DFT results

Cd4Zn2Al (I4/mmm) by DFT-r2SCAN => volume 20.3 Å3/atom
InBN2 (P-4m2) by DFT-PBEsol => volume 9.9 Å3/atom
tetragonal ordered HgS$_{0.5}$Te$_{0.5}$ (No. 115), +3% (001) biaxial strain by DFT-HSE06 => volume 31.0 Å3/atom
orthorhombic zinc metasilicate (No. 38) by DFT-r2SCAN => volume 12.9 Å3/atom; vs lab value: ZnSiO3 (C2/c): volume = 11.05 Å³/atom (diffraction)
Pb3SnS4 (R-3m) by DFT-HSE06 => volume 26.1 Å3/atom
D019 InTi$_{3}$ (No. 194) by DFT-PBEsol => volume 17.5 Å3/atom
orthorhombic O$_{5}$Sb$_{2}$Si (No. 36) by MACE-MPA-0+D3(BJ) (machine-learned potential) => volume 13.7 Å3/atom
hexagonal BrHOSr (No. 186) by HSEsol+SOC => volume 19.5 Å3/atom
rhombohedral Al$_{5}$NP$_{3}$Sb (No. 160) by DFT-PBEsol => volume 19.7 Å3/atom
cubic GaPdSn (No. 216) by HSE03 => volume 20.1 Å3/atom
hexagonal CHfSTa (No. 187) by DFT-r2SCAN => volume 14.2 Å3/atom
rhombohedral AlLa$_{2}$LuO$_{6}$ (No. 148) by SevenNet-l3i5 (machine-learned potential) => volume 12.9 Å3/atom